Simulation summary

When monoclinic Co<sub>3</sub>Ni<sub>2</sub>Si<sub>10</sub> [C2/m, no. 12] ((001) in-plane biaxial strain of +2.4%) is calculated with MACE-MPA-0 (machine-learned potential), the volume is 13 Å³/atom. When orthorhombic HfSnS<sub>4</sub> [Cmmm, no. 65] (at 1 GPa) is calculated with PBE, the density of states within about 0.2 eV of the Fermi level is 0.071 states/eV per atom. When hexagonal HfOsSi [P-62m, no. 189] (ε_[11-20] = +1.2%, uniaxial) is calculated with PBEsol (remark: doubtful: the average over energy may be far from the value at the Fermi level itself, and can even change the other way), the density of states within about 0.2 eV of the Fermi level is 0.438 states/eV per atom. We ran LAK on fcc ruthenium and found that its density of states within about 0.2 eV of the Fermi level is 1.107 states/eV per atom, its mean Fermi velocity is 6.743 10⁵ m/s, its shear modulus (Hill average) is 173.1 GPa, its Young's modulus (Hill average) is 430.8 GPa, its elastic constant C11 is 431.3 GPa and its elastic constant C12 is 205.0 GPa. As measured, Ru (P63/mmc) has a shear modulus of 172.6 GPa. As measured, Ru (hcp, P63/mmc) has a Young's modulus of 414 GPa (293 K, static). We ran MACE-MPA-0 (machine-learned potential) on bcc bismuth (at 0.5 GPa) and found that its elastic constant C11 is 51.64 GPa, its elastic constant C12 is 60.56 GPa and its elastic constant C44 is 23.79 GPa. We ran MACE-MPA-0 (machine-learned potential) on chalcopyrite silver gallium sulfide [I-42d, no. 122] and found that its volume is 22 Å³/atom. As measured, it has a volume of 21.15 Å³/atom (diffraction). We ran SevenNet-0 (machine-learned potential) on tetragonal SrZrO3 [I4/mcm] and found that its formation energy is -3.3 eV/atom. Experimentally, SrZrO3 (Pnma) has a formation enthalpy of -422.6 kcal/mol (298 K). When hexagonal B<sub>2</sub>NP [P-6m2, no. 187] is calculated with r2SCAN+D3(BJ), the formation energy is 0.1 eV/atom. We ran LDA on C40 vanadium disilicide [P6<sub>4</sub>22, no. 181] and found that its volume is 12 Å³/atom. When VSi2 (P6422) is measured, the volume is 12.82 Å³/atom (diffraction). We ran PBE on orthorhombic WVO<sub>4</sub> [Cmmm, no. 65] and found that its density of states within about 0.4 eV of the Fermi level is 0.532 states/eV per atom and its largest spin moment on one atom is 0.989 μB. When cubic ordered CaTe<sub>0.75</sub>Se<sub>0.25</sub> [Pm-3m, no. 221] is calculated with SevenNet-0 (machine-learned potential), the volume is 31 Å³/atom. We ran PBE on orthorhombic Ti<sub>3</sub>Ni<sub>2</sub>Ga<sub>6</sub> [Pmmn, no. 59] and found that its volume is 15 Å³/atom. When orthorhombic silicon disulfide (at 4 GPa) is calculated with HSE06, the calculated smallest direct gap is 3.886 eV. When tetragonal Co<sub>4</sub>Hf<sub>4</sub>Ge<sub>7</sub> [I4/mmm, no. 139] is calculated with PET-OMat-S (machine-learned potential), the volume is 15 Å³/atom. When tetragonal SrFe<sub>2</sub>PbO<sub>6</sub> [P4/mmm, no. 123] is calculated with PBE, the calculated band gap is 0.0 eV. We ran PBEsol on MgLu<sub>2</sub>S<sub>4</sub> thiospinel ((001) in-plane biaxial strain of +2.4%) and found that its volume is 23 Å³/atom. In the lab, unstrained MgLu2S4 (Fd-3m) shows a volume of 23.44 Å³/atom (diffraction).